Computed values

Ir3RhCo6 in P3m1 by PBEsol -> mean atomic volume 12.1 Å^3/atom
InB4N5 in Imm2 by LDA -> mean atomic volume 7.1 Å^3/atom
Pb6Cd2TeSSe6 in I4mm by r2SCAN -> mean atomic volume 28.4 Å^3/atom
Fe8Al3 in R-3m, nonmagnetic calculation by PBEsol -> mean atomic volume 10.9 Å^3/atom
K2SrTa2O7 in I4/mmm, -2% uniaxial strain along [110] by HSE06 -> mean atomic volume 14.3 Å^3/atom [experiment: unstrained K2SrTa2O7 (I4/mmm): volume = 14.42 Å³/atom (diffraction)]
TiCl2 in Fmm2 by r2SCAN+rVV10 -> mean atomic volume 19.2 Å^3/atom
MgNi2O3 in C2/c by r2SCAN (remark: not the ground state) -> mean atomic volume 9.2 Å^3/atom
Rh3NiCu2 in P4mm by PBEsol -> mean atomic volume 12.4 Å^3/atom
Zr3Co3Zn2Hg in Ama2, Pm order with 67% unlike pairs by r2SCAN -> mean atomic volume 16.2 Å^3/atom
Hf6CoSe2 in P-62m, +1.6% uniaxial strain along [1-100] by rVV10 -> mean atomic volume 19.4 Å^3/atom
Ir4Cu5Al3 in P3m1 by HSE06 -> mean atomic volume 13.3 Å^3/atom
Ag2NiCu2Al5 in Cm by PBEsol -> mean atomic volume 14.8 Å^3/atom
IrPtCu2Al2 in Fmm2 by HSEsol+SOC -> mean atomic volume 14.0 Å^3/atom
Ba2Pd2SeS3 in Pm by r2SCAN -> mean atomic volume 26.6 Å^3/atom
TaPd in P4/nmm by PBEsol -> mean atomic volume 16.1 Å^3/atom
MgCoO2 in Pmmm by rigid-ion Morse (force field) -> mean atomic volume 9.5 Å^3/atom
BeCaO2 in I-42d by r2SCAN -> mean atomic volume 10.2 Å^3/atom
Sc4ZrN5 in I4/m, (100) biaxial strain, ε = -0.5% by PET-MAD-S 1.6 (machine-learned potential) -> mean atomic volume 11.4 Å^3/atom
V3Mo3Sn2 in R-3 by r2SCAN -> mean atomic volume 15.7 Å^3/atom
Mn3Co4Ga in P4/mmm by PBEsol -> mean atomic volume 11.1 Å^3/atom
NaLaZr2O6 in R3, -0.75% [1-100] uniaxial strain by PET-MAD-S 1.6 (machine-learned potential) -> mean atomic volume 13.5 Å^3/atom
beta-krypton(II) fluoride, external pressure of 2 GPa by HSE06+D3 -> mean atomic volume 18.6 Å^3/atom
AuCu2Mg in I-4m2 by EAM (force field) -> mean atomic volume 15.7 Å^3/atom
Ag4In4Se5S3 in P1 by PBEsol -> mean atomic volume 25.9 Å^3/atom
PtCo3Al4 in P4/mmm by PBEsol -> mean atomic volume 12.0 Å^3/atom
YAu2InAl in P4/nmm by PBEsol -> mean atomic volume 20.8 Å^3/atom
C14H24Ge2 in C2/m by rVV10 -> mean atomic volume 9.8 Å^3/atom
Sr6TaO8 in Fm-3m, (001) biaxial strain, ε = -3% by r2SCAN -> mean atomic volume 16.9 Å^3/atom
Pd2As in Cmc21 by PBEsol -> mean atomic volume 15.1 Å^3/atom [experiment: volume = 14.98 Å³/atom (diffraction)]
tantalum monophosphide (TaP) in I41md, (100) biaxial strain, ε = +3% by SCAN -> mean atomic volume 16.1 Å^3/atom
TaCrIr6 in P4/mmm by MACE-MPA-0 (machine-learned potential) -> mean atomic volume 14.7 Å^3/atom
PdAu2In4 in R-3m by r2SCAN -> mean atomic volume 22.3 Å^3/atom